Calculated properties

1. CrBO4 (space group I-4): PET-OMat-S (machine-learned potential) VRH shear modulus G 27.39 GPa, Hill-averaged Young's modulus 64.23 GPa, c11 71.96 GPa, c12 -12.71 GPa, c13 28.05 GPa, c33 91.23 GPa
2. CaGeTe2 (space group P4/mmm): PET-OMAD-S (machine-learned potential) VRH shear modulus G 25.91 GPa, Hill-averaged Young's modulus 63.95 GPa, c11 75.35 GPa, c12 39.97 GPa, c13 4.76 GPa, c33 111.0 GPa
3. LiI (space group P63/mmc): vdW-DF2 VRH shear modulus G 8.39 GPa, Hill-averaged Young's modulus 22.03 GPa, Poisson's ratio (Hill) 0.313, longitudinal sound speed in the polycrystalline material 2.833 km s⁻¹, isotropic aggregate V_S 1.479 km s⁻¹ [experiment: LiI (Fm-3m): Poisson's ratio 0.264 (single crystal, 300 K), transverse speed of sound 1.608 km/s (isotropic speed); LiI (NaCl structure, Fm-3m): shear modulus 10.89 GPa (polycrystal, 298 K, Voigt-Reuss-Hill average of single-crystal constants, from single-crystal elastic constants), Young's modulus 27.45 GPa (polycrystal, 298 K, Voigt-Reuss-Hill average of single-crystal constants, from single-crystal elastic constants), longitudinal speed of sound 2.844 km/s (polycrystal, derived from elastic constants and density, VRH average)]
4. Y4TiP5 (space group I4/m): PET-OMat-S (machine-learned potential) VRH shear modulus G 57.77 GPa, Hill-averaged Young's modulus 142.9 GPa, c11 198.6 GPa, c12 46.11 GPa, c13 28.39 GPa, c33 211.6 GPa
5. Ag7Pb3 (space group C2/m): SevenNet-0 (machine-learned potential) VRH shear modulus G 7.06 GPa, Hill-averaged Young's modulus 20.30 GPa, Poisson's ratio (Hill) 0.437, longitudinal sound speed in the polycrystalline material 2.442 km s⁻¹, isotropic aggregate V_S 0.819 km s⁻¹, Debye temperature Θ_D from the average sound velocity 99.42 K
6. ZrSeHBr (space group R3m): rev-vdW-DF2 VRH shear modulus G 25.81 GPa, Hill-averaged Young's modulus 64.29 GPa, c11 151.0 GPa, c12 39.75 GPa, c13 9.08 GPa
7. CsRbF4 (space group I41/amd): DFT-PBEsol VRH shear modulus G 14.10 GPa, Hill-averaged Young's modulus 34.91 GPa, largest normal-mode wavenumber at the simulation cell's Brillouin-zone center 379.6 cm⁻¹, ΔE relative to the Cmmm configuration -37.04 meV atom⁻¹, Poisson's ratio (Hill) 0.238, longitudinal sound speed in the polycrystalline material 3.080 km s⁻¹
8. Tl2YBiS4 (space group P2/m): AM05 VRH shear modulus G 26.24 GPa, Hill-averaged Young's modulus 66.21 GPa, Poisson's ratio (Hill) 0.262, longitudinal sound speed in the polycrystalline material 3.518 km s⁻¹, isotropic aggregate V_S 1.999 km s⁻¹
9. CuBiO2 (space group P63/mmc): MACE-MPA-0 (machine-learned potential) VRH shear modulus G 21.91 GPa, Hill-averaged Young's modulus 60.49 GPa, c11 106.4 GPa, c12 55.05 GPa, c13 74.37 GPa, c33 174.1 GPa
10. HgSnBi2 (space group Pm-3m): PET-OMat-S (machine-learned potential) VRH shear modulus G 4.47 GPa, Hill-averaged Young's modulus 12.81 GPa, largest normal-mode wavenumber at the simulation cell's Brillouin-zone center 98.49 cm⁻¹, ΔE relative to the Fm-3m configuration 13.50 meV atom⁻¹, Poisson's ratio (Hill) 0.433
11. CaPb2Te2Se (space group Immm): PET-OMat-S (machine-learned potential) VRH shear modulus G 22.23 GPa, Hill-averaged Young's modulus 56.48 GPa, Poisson's ratio (Hill) 0.271, longitudinal sound speed in the polycrystalline material 3.261 km s⁻¹, isotropic aggregate V_S 1.829 km s⁻¹, Debye temperature Θ_D from the average sound velocity 189.2 K
12. Ag2MnSiSSe3 (space group Cm): DFT-r2SCAN VRH shear modulus G 15.67 GPa, Hill-averaged Young's modulus 43.08 GPa, maximum local spin moment 4.389 μB, Poisson's ratio (Hill) 0.375, longitudinal sound speed in the polycrystalline material 3.984 km s⁻¹, isotropic aggregate V_S 1.782 km s⁻¹
13. Sc4InAl2N7 (space group R-3m): SevenNet-0+D3(BJ) (machine-learned potential) VRH shear modulus G 110.2 GPa, Hill-averaged Young's modulus 286.9 GPa, c11 386.0 GPa, c12 196.4 GPa, c13 147.0 GPa, c33 421.1 GPa
14. NaNdTa2O6 (space group Fm-3m): MACE-MPA-0 (machine-learned potential) VRH shear modulus G 62.26 GPa, Hill-averaged Young's modulus 169.5 GPa, c11 400.8 GPa, c12 105.8 GPa, c44 31.85 GPa, Poisson's ratio (Hill) 0.362
15. FeSi2 (space group C2/m): MACE-MPA-0 (machine-learned potential) VRH shear modulus G 103.9 GPa, Hill-averaged Young's modulus 254.0 GPa, structural energy difference relative to the Cmce form 59.24 meV atom⁻¹, Poisson's ratio (Hill) 0.222, longitudinal sound speed in the polycrystalline material 7.490 km s⁻¹, isotropic aggregate V_S 4.477 km s⁻¹ [experiment: FeSi2 (Cmce): Young's modulus 205 GPa]
16. MnSnSb2O8 (space group Cmmm): SevenNet-l3i5 (machine-learned potential) (remark: not the ground state) VRH shear modulus G 72.81 GPa, Hill-averaged Young's modulus 189.4 GPa, Poisson's ratio (Hill) 0.301, longitudinal sound speed in the polycrystalline material 6.488 km s⁻¹, isotropic aggregate V_S 3.464 km s⁻¹, Debye temperature Θ_D from the average sound velocity 497.3 K
17. Sc5Fe4Pd (space group P4/mmm): MACE-MPA-0 (machine-learned potential) (remark: doubtful: it relaxed to a cell whose proportions differ from the given one's by over 8%) VRH shear modulus G 40.69 GPa, Hill-averaged Young's modulus 108.6 GPa, c11 175.9 GPa, c12 75.30 GPa, c13 80.74 GPa, c33 156.1 GPa
18. BaSnV2O8 (space group P-3m1), keeping the BaTiV2O8 lattice: DFT-PBEsol VRH shear modulus G 26.58 GPa, Hill-averaged Young's modulus 72.79 GPa, c11 149.3 GPa, c12 89.09 GPa, c13 59.66 GPa
19. Hf4NiPd7Al4 (space group P-43m): MACE-MPA-0 (machine-learned potential) VRH shear modulus G 5.57 GPa, Hill-averaged Young's modulus 16.51 GPa, c11 148.3 GPa, c12 144.1 GPa, c44 10.44 GPa, Poisson's ratio (Hill) 0.481
20. NbTi2Si2C5 (space group P3m1): MACE-MPA-0 (machine-learned potential) VRH shear modulus G 56.07 GPa, Hill-averaged Young's modulus 149.6 GPa, c11 257.9 GPa, c12 127.4 GPa, c13 97.94 GPa, c33 206.9 GPa
21. BaAlSiF (space group P4/nmm): PET-MAD-S 1.6 (machine-learned potential) VRH shear modulus G 32.19 GPa, Hill-averaged Young's modulus 80.17 GPa, c11 105.5 GPa, c12 29.63 GPa, c13 35.88 GPa, c33 66.93 GPa
22. CsNiIrCl6 (space group P312): DFT-PBEsol VRH shear modulus G 10.24 GPa, Hill-averaged Young's modulus 26.81 GPa, c11 48.78 GPa, c12 19.17 GPa, c13 12.88 GPa, c33 30.66 GPa
23. Mo2AlCo5 (space group Amm2): SevenNet-l3i5 (machine-learned potential) VRH shear modulus G 45.73 GPa, Hill-averaged Young's modulus 128.2 GPa, Poisson's ratio (Hill) 0.402, longitudinal sound speed in the polycrystalline material 5.628 km s⁻¹, isotropic aggregate V_S 2.277 km s⁻¹, Debye temperature Θ_D from the average sound velocity 334.5 K
24. Ca2OPo (space group P4/nmm): DFT-r2SCAN VRH shear modulus G 24.89 GPa, Hill-averaged Young's modulus 64.45 GPa, c11 88.71 GPa, c12 72.06 GPa, c13 17.28 GPa